Relaxed structures from a DFT study of Sb on Si's site in SiO2 (P3221)

They can include metastable forms and reference structures, such as a clean host or a free molecule. Learned potentials proposed many of the starting structures, and made any amorphous part.

A periodic cell (O48SbSi23, charge -3), relaxed in r2SCAN with forces of up to 0.16 eV/Å left:
72
Lattice="-4.9196 -8.521 0 -9.8392 0 0 0 0 -10.8317" pbc="T T T"
Si -3.632 -6.277 -10.778
Si -10.938 -1.916 -10.768
O -7.161 -6.035 -10.211
O -4.671 -1.864 -10.164
O -12.071 -5.935 -10.083
O -9.528 -1.646 -10.032
O -9.666 -6.808 -9.786
O -4.759 -6.797 -9.764
O -7.158 -2.559 -9.747
O -2.186 -2.392 -9.692
O -9.382 -4.115 -9.124
Si -8.629 -2.658 -9.087
Si -6.14 -6.42 -9.006
Si -3.637 -2.294 -8.982
Si -11.034 -6.492 -8.929
O -11.561 -7.881 -8.366
O -6.656 -7.803 -8.333
O -3.979 -3.682 -8.309
O -6.169 -5.193 -7.979
O -3.587 -1.097 -7.899
O -10.798 -5.453 -7.738
O -8.755 -2.642 -7.485
Si -9.802 -4.12 -7.429
O -3.972 -5.97 -7.282
Si -7.571 -8.512 -7.212
Si -4.892 -4.452 -7.13
Sb -12.97 -8.352 -6.991
O -5.832 -3.088 -6.727
O -10.995 -3.233 -6.635
O -8.519 -7.431 -6.503
O -8.882 -4.825 -6.237
O -1.683 -0.678 -6.116
O -6.556 -0.652 -5.918
Si -3.604 -6.167 -5.635
Si -8.531 -6.177 -5.481
O -4.364 -4.622 -5.533
Si -10.967 -2.084 -5.522
Si -6.018 -2.085 -5.507
O -9.513 -1.773 -4.867
O -7.062 -6.044 -4.828
O -12.031 -5.831 -4.801
O -4.601 -1.81 -4.722
O -4.592 -6.901 -4.434
O -9.546 -6.519 -4.263
O -7.04 -2.673 -4.341
O -2.082 -2.512 -4.277
Si -5.98 -6.532 -3.742
Si -11.044 -6.354 -3.679
Si -8.466 -2.258 -3.738
Si -3.542 -2.292 -3.635
O -6.542 -7.86 -2.99
O -11.449 -7.753 -2.961
O -9.08 -3.562 -3.011
O -3.979 -3.616 -2.841
O -5.89 -5.4 -2.578
O -8.347 -1.085 -2.613
O -11.022 -5.252 -2.476
O -3.43 -1.148 -2.482
Si -12.376 -8.482 -1.866
Si -7.46 -8.501 -1.835
Si -5.024 -4.279 -1.828
Si -9.986 -4.201 -1.847
O -8.459 -7.434 -1.173
O -6.021 -3.173 -1.198
O -13.311 -7.395 -1.123
O -10.806 -3.044 -1.088
O -9 -4.948 -0.833
O -6.551 -0.677 -0.731
O -1.576 -0.558 -0.668
O -4.166 -4.913 -0.625
Si -8.604 -6.285 -0.029
Si -6.109 -2.058 -0.019

A periodic cell (O48SbSi23, charge -2, atomic moments summing to 0.5 μB), relaxed in r2SCAN with forces of up to 0.28 eV/Å left:
72
Lattice="-4.9196 -8.521 0 -9.8392 0 0 0 0 -10.8317" pbc="T T T"
Si -8.563 -6.319 -10.809
Si -3.602 -6.222 -10.812
Si -10.901 -1.988 -10.823
O -4.689 -1.838 -10.245
O -12.001 -6.055 -10.134
O -9.501 -1.831 -10.06
O -7.199 -5.928 -10.05
O -9.616 -6.988 -9.804
O -7.127 -2.748 -9.798
O -2.192 -2.487 -9.79
O -4.729 -6.531 -9.715
Si -3.624 -2.233 -9.101
Si -11.059 -6.835 -9.021
Si -8.537 -2.645 -8.998
Si -6.103 -6.303 -8.927
O -9.257 -4.103 -8.764
O -11.643 -8.225 -8.563
O -6.567 -7.692 -8.259
O -4.028 -3.584 -8.329
O -3.525 -1.007 -8.065
O -10.813 -5.819 -7.775
O -6.025 -5.143 -7.797
O -8.386 -2.131 -7.522
Si -9.983 -4.516 -7.367
Si -7.506 -8.517 -7.251
Sb -13.382 -8.519 -7.25
Si -5.063 -3.998 -7.14
O -13.319 -6.381 -6.998
O -10.941 -3.365 -6.716
O -5.891 -2.696 -6.726
O -8.439 -7.503 -6.436
O -8.948 -4.929 -6.18
O -1.646 -0.822 -6.245
O -6.701 -0.286 -5.926
O -4.338 -4.415 -5.744
Si -11.012 -2.212 -5.58
Si -3.623 -5.875 -5.516
Si -6.125 -1.68 -5.477
Si -8.541 -6.275 -5.403
O -9.631 -1.99 -4.803
O -7.113 -6.011 -4.71
O -12.049 -5.783 -4.722
O -4.674 -1.539 -4.705
O -4.589 -6.688 -4.455
O -2.257 -2.596 -4.449
O -7.068 -2.459 -4.362
O -9.605 -6.668 -4.259
Si -5.983 -6.52 -3.683
Si -8.512 -2.289 -3.693
Si -3.625 -2.208 -3.697
Si -11.07 -6.424 -3.631
O -6.432 -7.927 -3.026
O -4.127 -3.575 -3.013
O -11.581 -7.787 -2.936
O -8.914 -3.671 -2.939
O -8.516 -1.095 -2.582
O -5.872 -5.458 -2.472
O -10.943 -5.319 -2.453
O -3.35 -1.155 -2.485
Si -4.998 -4.257 -1.856
Si -12.517 -8.514 -1.837
Si -7.359 -8.518 -1.839
Si -9.925 -4.253 -1.821
O -8.28 -7.37 -1.188
O -6.009 -3.173 -1.242
O -10.799 -3.055 -1.196
O -13.435 -7.405 -1.102
O -9.069 -4.956 -0.666
O -4.003 -4.833 -0.721
O -6.678 -0.722 -0.725
O -1.505 -0.582 -0.656
Si -6.15 -2.087 -0.048

A periodic cell (O48SbSi23, atomic moments summing to 0.8 μB), relaxed in r2SCAN with forces of up to 0.43 eV/Å left:
72
Lattice="-4.9196 -8.521 0 -9.8392 0 0 0 0 -10.8317" pbc="T T T"
O -11.978 -6.023 -10.224
O -4.697 -1.793 -10.22
O -7.102 -5.969 -10.137
O -9.534 -1.804 -10.15
O -9.55 -6.889 -9.767
O -7.126 -2.724 -9.827
O -2.196 -2.495 -9.769
O -4.616 -6.631 -9.645
Si -11.011 -6.687 -9.105
Si -8.568 -2.609 -9.126
Si -3.63 -2.227 -9.09
Si -6.062 -6.375 -8.973
O -9.218 -4.023 -8.679
O -11.612 -8.122 -8.628
O -6.518 -7.771 -8.311
O -4.076 -3.584 -8.343
O -3.524 -1.04 -8.005
O -10.913 -5.715 -7.811
O -6.006 -5.23 -7.823
O -8.436 -1.873 -7.697
Si -7.483 -8.516 -7.255
Si -10.016 -4.465 -7.329
Sb -7.998 -0.014 -7.255
Si -5.095 -4.053 -7.179
O -13.369 -6.665 -6.801
O -10.929 -3.288 -6.688
O -5.994 -2.808 -6.689
O -8.425 -7.467 -6.491
O -8.994 -4.928 -6.164
O -1.585 -0.745 -6.216
O -6.699 -0.396 -5.869
O -4.29 -4.498 -5.834
Si -10.977 -2.139 -5.544
Si -8.538 -6.276 -5.41
Si -3.644 -5.91 -5.379
Si -6.097 -1.834 -5.399
O -9.533 -1.888 -4.865
O -7.105 -5.993 -4.734
O -12.033 -5.806 -4.696
O -4.636 -1.632 -4.739
O -2.182 -2.542 -4.384
O -9.602 -6.708 -4.276
O -4.608 -6.705 -4.345
O -7.06 -2.499 -4.277
Si -8.535 -2.293 -3.659
Si -3.594 -2.248 -3.664
Si -11.042 -6.46 -3.597
Si -6.049 -6.522 -3.638
O -6.523 -7.939 -3.038
O -11.595 -7.843 -2.978
O -9.017 -3.677 -2.984
O -4.107 -3.647 -3.042
O -3.435 -1.181 -2.454
O -8.533 -1.12 -2.539
O -10.926 -5.4 -2.386
O -5.943 -5.446 -2.442
Si -5.029 -4.253 -1.864
Si -12.528 -8.514 -1.838
Si -7.449 -8.516 -1.843
Si -9.961 -4.256 -1.805
O -5.988 -3.097 -1.296
O -8.362 -7.334 -1.231
O -10.871 -3.066 -1.216
O -13.451 -7.381 -1.145
O -4.091 -4.825 -0.676
O -6.692 -0.668 -0.688
O -9.043 -4.875 -0.632
O -1.598 -0.566 -0.649
Si -6.13 -2.051 -0.077
Si -8.517 -6.271 -0.017
Si -3.613 -6.217 -0.014
Si -10.972 -1.98 -0.031

A periodic cell (O108SbSi53, atomic moments summing to 0.8 μB), relaxed in r2SCAN with forces of up to 0.16 eV/Å left:
162
Lattice="7.3794 -4.2605 -10.8317 0 8.521 -10.8317 7.3794 4.2605 10.8317" pbc="T T T"
O 5.758 3.568 -16.956
Si 6.252 2.164 -16.333
O 7.705 2.424 -15.676
O 7.72 6.109 -15.126
Si 8.688 1.975 -14.467
Si 6.262 6.272 -14.45
Si 11.138 6.349 -14.387
O 5.802 4.841 -13.867
O 8.137 0.619 -13.795
O 10.579 4.943 -13.829
O 8.735 3.141 -13.346
O 6.31 7.359 -13.254
O 11.27 7.368 -13.14
Si 4.836 4.246 -12.714
Si 9.659 4.283 -12.677
Si 7.194 0 -12.638
O 3.897 5.421 -12.142
O 6.255 1.14 -11.991
O 8.72 5.417 -12.016
O 8.133 -0.618 -11.478
O 10.593 3.65 -11.516
O 5.725 3.659 -11.499
O 8.17 7.932 -11.471
O 3.195 7.84 -11.444
O 13.177 7.94 -11.412
Si 11.126 2.276 -10.859
Si 3.755 6.432 -10.891
Si 8.685 -1.976 -10.809
Si 6.209 2.271 -10.836
Si 8.677 6.533 -10.848
O 7.676 2.478 -10.208
O 5.178 6.691 -10.183
O 10.14 6.758 -10.213
O 2.748 5.734 -9.832
O 5.202 1.818 -9.66
O 10.131 1.762 -9.693
O 7.675 6.035 -9.684
O 12.602 6.006 -9.695
O 7.702 -2.43 -9.602
Si 1.314 5.888 -9.121
Si 11.149 6.271 -9.053
Si 3.756 2.047 -8.986
Si 8.681 2.005 -9.038
Si 6.219 6.25 -9.03
Si 6.25 -2.166 -8.945
O 3.184 9.007 -8.563
O 10.627 4.902 -8.388
O 8.167 9.155 -8.372
O 8.171 0.642 -8.343
O 5.75 4.867 -8.347
O 13.13 9.212 -8.325
O 8.745 3.142 -7.896
O 6.286 7.395 -7.891
O 11.234 7.415 -7.916
O 6.315 -1.069 -7.754
O 3.819 3.183 -7.833
O 1.486 6.657 -7.715
Si 7.19 0.152 -7.153
Si 4.753 4.333 -7.189
Si 9.695 4.26 -7.238
Sb 1.88 8.513 -7.222
Si 7.226 8.521 -7.222
Si 12.173 8.52 -7.222
O 8.857 -2.41 -6.728
O 6.215 1.343 -6.663
O 13.694 5.326 -6.691
O 11.198 1.076 -6.612
O 8.755 5.381 -6.569
O 3.861 5.549 -6.621
O 6.287 9.647 -6.553
O 11.24 9.625 -6.52
O 3.25 -0.643 -6.057
O 0.793 3.616 -6.106
O 10.647 3.603 -6.112
O 8.165 7.885 -6.071
O 5.613 3.756 -5.944
O 3.181 8.035 -5.879
O 8.035 -0.236 -5.814
Si 11.136 2.212 -5.46
Si 3.773 -2.009 -5.388
Si 1.303 2.255 -5.408
Si 6.174 2.349 -5.391
Si 8.685 6.509 -5.416
Si 3.748 6.592 -5.39
Si 8.697 -1.632 -5.325
O 12.582 2.443 -4.786
O 2.753 2.499 -4.751
O 10.155 6.736 -4.792
O 5.225 -1.74 -4.746
O 7.633 2.567 -4.741
O 5.213 6.803 -4.745
O 10.137 -1.483 -4.624
O 10.102 1.758 -4.306
O 12.617 5.937 -4.341
O 5.186 10.352 -4.255
O 5.2 1.744 -4.249
O 2.776 5.972 -4.248
O 7.679 6.024 -4.25
O 10.143 10.286 -4.227
Si 11.18 6.214 -3.659
Si 3.748 1.983 -3.586
Si 8.665 2.013 -3.626
Si 13.589 1.99 -3.61
Si 6.22 6.258 -3.605
Si 8.678 10.509 -3.595
O 8.156 0.622 -2.985
O 10.648 4.848 -2.989
O 5.696 4.868 -2.977
O 8.17 9.112 -2.969
O 3.215 0.608 -2.929
O 13.105 0.603 -2.947
O 13.634 3.122 -2.455
O 11.298 7.343 -2.51
O 3.827 3.104 -2.426
O 8.785 3.1 -2.432
O 6.291 7.359 -2.422
O 8.718 11.627 -2.428
Si 2.278 -0.022 -1.769
Si 7.232 0.012 -1.81
Si 4.761 4.26 -1.806
Si 9.713 4.261 -1.807
Si 7.229 8.51 -1.801
Si 12.213 0.017 -1.733
O 6.294 1.166 -1.193
O 3.824 5.415 -1.187
O 8.783 5.42 -1.182
O 6.309 9.683 -1.184
O 1.356 1.124 -1.103
O 11.297 1.182 -1.106
O 5.693 3.654 -0.631
O 10.646 3.675 -0.622
O 8.152 7.896 -0.625
Si 6.22 2.263 -0.007
Si 11.18 2.308 0.045
Si 8.663 6.505 0.014
Si 6.259 10.772 0.009
O 2.773 2.545 0.637
O 7.679 2.495 0.638
O 5.2 6.774 0.636
O 12.617 2.587 0.726
O 10.1 6.76 0.692
O 7.716 10.938 0.687
O 5.214 1.715 1.132
O 7.633 5.95 1.13
O 10.156 1.784 1.179
Si 3.749 1.928 1.777
Si 8.686 2.01 1.804
Si 6.173 6.168 1.779
O 8.028 8.753 2.196
O 5.612 4.759 2.331
O 10.649 4.915 2.497
O 3.86 2.969 3.01
O 8.755 3.138 2.956
O 6.212 7.173 3.052
Si 7.187 8.365 3.538
Si 4.753 4.185 3.576
Si 9.697 4.259 3.625
O 8.748 5.377 4.284
O 5.749 3.652 4.735
Si 6.222 2.271 5.418
O 7.68 2.486 6.069
O 7.677 6.043 6.594
